Comparing methods with experiment: band gap

YRu3B2 (P6/mmm)
- calculated, HSE06: 0.00 eV
- calculated, PBE: 0.00 eV
- calculated, PBEsol: 0.00 eV
- calculated, LDA: 0.00 eV
- calculated, r2SCAN: 0.00 eV
- measured: 0 eV (a metal, no gap)

natrotantite (Na2Ta4O11)
- calculated, PBEsol: 3.50 eV
- calculated, HSE06: 5.05 eV
- calculated, PBE: 3.51 eV
- calculated, PBE0: 5.82 eV
- calculated, r2SCAN: 4.01 eV
- measured: 4.1 eV (powder, UV-vis diffuse reflectance)
- measured: 4.3 eV (powder)

Na3BiO4 (P2/c)
- calculated, HSE06: 2.59 eV
- calculated, LDA: 1.18 eV
- calculated, PBEsol: 1.15 eV
- calculated, r2SCAN: 1.66 eV
- calculated, G0W0 with spin-orbit coupling: 3.29 eV
- measured: 2.61 eV (monoclinic, powder)

perovskite KNiF3 (Pm-3m)
- calculated, LDA: 0.18 eV
- calculated, G₀W₀@HSE06: 8.83 eV
- calculated, HSE06: 6.20 eV
- calculated, r2SCAN: 3.24 eV
- calculated, PBEsol: 1.30 eV
- measured: 6.2 eV (cubic perovskite, approximate value)

Ni (Fm-3m)
- calculated, LDA: 0.00 eV
- calculated, HSE06: 0.00 eV
- calculated, GW (G₀W₀@PBEsol): 0.00 eV
- calculated, PBE: 0.00 eV
- calculated, PBEsol: 0.00 eV
- measured: 0 eV (a metal, no gap)

orthorhombic perovskite AgNbO3 (Pbcm)
- calculated, HSE06 with spin-orbit coupling, on the r²SCAN structure: 3.12 eV
- calculated, PBE0: 4.11 eV
- calculated, PBE: 1.91 eV
- calculated, LDA: 1.39 eV
- calculated, HSE06: 3.33 eV
- measured: 2.8 eV (polycrystal, UV-vis absorption)

TeO2 (Pbca)
- calculated, HSE06+D3: 3.42 eV
- measured: 3.7 eV (optical gap, optical absorption)

tetragonal Fe2As
- calculated, PBE: 0.00 eV
- calculated, r²SCAN+rVV10: 0.00 eV
- calculated, LDA: 0.00 eV
- calculated, OFR2: 0.00 eV
- measured: 0 eV (metallic, no gap)

beta-Mn2V2O7 (C2/m)
- calculated, PBE0: 1.96 eV
- calculated, PBE: 0.18 eV
- calculated, HSE06: 2.62 eV
- calculated, PBEsol: 0.00 eV
- calculated, GW (G₀W₀@r²SCAN): 1.93 eV
- measured: 1.75 eV (beta, monoclinic thortveitite-like, powder, UV-vis diffuse reflectance)

Hg3S2I2 (Imma)
- calculated, r²SCAN+rVV10: 1.85 eV
- calculated, HSEsol: 2.35 eV
- calculated, HSE06: 2.42 eV
- measured: 2.25 eV (indirect)

tetragonal Ni12P5
- calculated, r2SCAN: 0.00 eV
- calculated, PBE: 0.00 eV
- measured: 0 eV (metallic, no gap)

TaV2 (P63/mmc)
- calculated, PBEsol: 0.00 eV
- calculated, PBE: 0.00 eV
- calculated, BEEF-vdW: 0.00 eV
- calculated, r2SCAN: 0.00 eV
- calculated, HSE06: 0.00 eV
- measured: 0 eV (C14, a metal, no gap)

Li2TeS3 (P21/c)
- calculated, HSE06: 1.62 eV
- calculated, LDA: 0.57 eV
- calculated, HSE06, with r²SCAN's spin-orbit correction: 1.59 eV
- calculated, PBEsol: 0.64 eV
- calculated, r²SCAN+rVV10: 1.16 eV
- measured: 1.95 eV (optical gap, at an unstated temperature, from the optical absorption spectrum)

hexagonal diamond Si
- calculated, PBEsol: 0.29 eV
- calculated, PBE0: 1.65 eV
- calculated, GW (G₀W₀@LDA): 1.02 eV
- calculated, GW (G₀W₀@PBEsol): 0.90 eV
- calculated, HSE06: 1.00 eV
- measured: 1.2 eV (4-layer polytype, optical transmission)

C3H7NO2S (P212121)
- calculated, HSE12s: 6.25 eV
- calculated, r²SCAN+D3(BJ): 5.14 eV
- calculated, r²SCAN+rVV10: 5.08 eV
- calculated, HSE06: 6.16 eV
- calculated, LDA: 4.50 eV
- measured: 4.62 eV (optical gap, powder, UV transmission in KBr pellet)

ReAl6 (Cmcm)
- calculated, PBE: 0.00 eV
- calculated, r2SCAN: 0.00 eV
- calculated, MS2: 0.00 eV
- calculated, LDA: 0.00 eV
- calculated, PBEsol: 0.00 eV
- measured: 0 eV (a metal, no gap)